Within PBE, MnRbTe2 (I-4m2) (+1.5% (001) biaxial strain) is found to have a net moment of 1.00 μB per atom.
CoGe2 (Cmce) was studied in r2SCAN, where its volume equals 14.1 Å³ per atom.
Li2O6PTa (R3) was studied in PBEsol, where its elastic Debye temperature equals 755.1 K.
ClI2K3 (P-3m1) (+2.4% (11-20) biaxial strain, out-of-plane dimension fixed) was studied in r2SCAN, where its mean distance to the nearest neighbour equals 3.412 Å, its shortest distance from K to its first shell of neighbours equals 3.278 Å and its longest distance from K to its first shell of neighbours equals 3.576 Å.
Within PBE, LaO3Sc (P3m1) is found to have a lowest optical phonon at the zone centre (negative if imaginary) of 129.4 cm⁻¹.
Within WC, MoAg (Cmmm) (-1.2% biaxial strain in the (010) plane) is found to have a density of states within about 0.2 eV of the Fermi level of 0.703 states/eV per atom and a mean Fermi velocity of 5.667 10⁵ m/s.
AsTa (P63mc) was studied in PET-MAD-S 1.6 (machine-learned potential), where its energy of formation equals 0.09 eV per atom.
GeO4Sn (R-3m) was studied in r2SCAN, where its mean electron mass equals 0.33 electron masses.
Cu2SSe (P-6m2) was studied in SevenNet-0 (machine-learned potential), where its energy of formation equals -0.14 eV per atom.
Within PBE, Mg3OSn (Pm-3m) is found to have a volume of 16.9 Å³ per atom.
Within r2SCAN, Zr2TaCo2Si3 (Cmc21) is found to have a computed band gap of 0.00 eV.
Within PBE+D3(BJ), tetragonal S2Si is found to have a shear modulus (Hill average) of 21.63 GPa, a Young's modulus (Hill average) of 52.62 GPa, an elastic constant C11 of 59.53 GPa, an elastic constant C12 of -1.57 GPa and an elastic constant C13 of 32.11 GPa.
AsGa2N (R3m) was studied in PBE, where its energy of formation equals -0.16 eV per atom.
Within PBEsol, AgFSSr (P4/nmm) ([001] axis strained uniaxially by -1.2%) is found to have a mean transverse strain of 0.380 %.
Ag2ZnSiH8 (P3m1) was studied in PBE, where its energy of formation equals 0.37 eV per atom.
Within SevenNet-l3i5 (machine-learned potential), AsITa (P-6m2) (remark: doubtful: it includes the strain energy of another functional's geometry) is found to have an energy of formation of -0.15 eV per atom.
InGa2Sb3 (Imm2) (-2% biaxial strain in the (001) plane) was studied in PET-MAD-S 1.6 (machine-learned potential), where its energy relative to the unstrained cell equals 5.403 meV/atom and its mean in-plane stress, positive in tension equals -1.433 GPa.
Within PBE, Ge2MnNd2P (Pnnm) is found to have an energy of formation of -0.74 eV per atom.
BaMnO3 (R3m) was studied in PBE+U, where its volume equals 13.5 Å³ per atom. Measurements on BaMnO3 (P63/mmc) find a volume of 13.54 Å³/atom (diffraction).
Within PBEsol, AgNbRu2 (Fm-3m) is found to have a density of 11.10 g/cm³, a mean distance to the nearest neighbour of 2.695 Å, a lattice constant a of 6.225 Å and a mean distance from the Ag site to its 8 nearest neighbours of 2.695 Å.
Ba2NbO6Ti (P4/mmm) was studied in MACE-MPA-0 (machine-learned potential) (remark: without LO-TO splitting), where its top optical phonon equals 463 cm⁻¹.
Within GW (G0W0@PBEsol), Ge3PbS4 (Pm) is found to have a computed band gap of 1.01 eV.
Ca2Ge2MgPb (P-4m2) was studied in MACE-MPA-0 (machine-learned potential), where its lowest optical phonon at the zone centre (negative if imaginary) equals 39.75 cm⁻¹.
AlTi (P-6m2) was studied in PBE (remark: without LO-TO splitting), where its top optical phonon equals 336 cm⁻¹.
O2Si (I4/mmm) was studied in PBEsol, where its computed band gap equals 5.53 eV. Experiment gives O2Si (quartz, P3121) a band gap of 9.0 eV (approximate).
L10 MnPd was studied in WC (remark: not the ground state), where its density of states within about 0.2 eV of the Fermi level equals 0.438 states/eV per atom, its mean Fermi velocity equals 5.689 10⁵ m/s, its spin polarisation near the Fermi level equals -37.42 % and its largest spin moment on one atom equals 3.922 μB. Measurements on MnPd (CuAuI type, P4/mmm) find an ordered moment of 4.4 μB (for Mn, 298 K, neutron diffraction).
Within PBE, N8SiZr5 (F-43m) is found to have a density of 5.508 g/cm³, a mean distance to the nearest neighbour of 2.024 Å, a lattice constant a of 8.959 Å and a mean distance from the Zr site to its first shell of neighbours of 2.204 Å.
Within PBE, N2SiZn (P-6m2) is found to have an elastic constant C44 of 110.5 GPa.
BrClTl2 (P4mm) (cell parameters taken from Cs2ClBr) was studied in LDA, where its mean electron mass equals 0.33 electron masses.
MoO6W (P4mm) (+1.2% (001) biaxial strain) was studied in PBE, where its volume equals 14.6 Å³ per atom.
Within r2SCAN+D3(BJ)-ATM, C2Mo3N4Ti3 (P-3m1) (cell parameters taken from Hf3Mo3C2N4) is found to have a density of states within about 0.4 eV of the Fermi level of 0.488 states/eV per atom.
BaBe3O4 (P-62c) was studied in revPBE, where its mean electron mass equals 0.49 electron masses.